How well do first-principles methods describe ZrIr (Pm-3m)?

Volume
- calculated, HSEsol: 17.38 Å³/atom
- calculated, MS2: 17.59 Å³/atom
- calculated, r²SCAN: 17.86 Å³/atom
- calculated, GGA-PBE: 18.06 Å³/atom
- calculated, HSE: 17.67 Å³/atom
- calculated, GGA-PBEsol: 17.43 Å³/atom
- calculated, PBE0: 17.79 Å³/atom
- calculated, PBE+D3: 17.52 Å³/atom
- calculated, PET-OMATPES (a learned potential that was trained on r2SCAN), at its own relaxed structure and not DFT's: 17.9 Å³/atom
- calculated, SevenNet-0 (machine-learned potential): 18.24 Å³/atom
- calculated, BEEF-vdW: 18.18 Å³/atom
- calculated, DFT-LDA: 17.11 Å³/atom
- calculated, revPBE+D3: 17.27 Å³/atom
- calculated, B3LYP: 18.4 Å³/atom
- expt.: 18.26 Å³/atom (diffraction)

Lattice constant a
- calculated, BLYP: 3.353 Å
- calculated, r2SCANh: 3.292 Å
- calculated, PBE0: 3.289 Å
- calculated, rev-vdW-DF2: 3.288 Å
- calculated, RPBE: 3.324 Å
- calculated, optB86b-vdW: 3.286 Å
- calculated, HSE: 3.281 Å
- calculated, GGA-PBEsol: 3.268 Å
- calculated, AM05: 3.263 Å
- calculated, GGA-PBE: 3.305 Å
- calculated, DFT-LDA: 3.246 Å
- calculated, HSE06+D3: 3.241 Å
- calculated, r²SCAN: 3.293 Å
- calculated, revTPSS: 3.274 Å
- expt.: 3.318 Å (diffraction)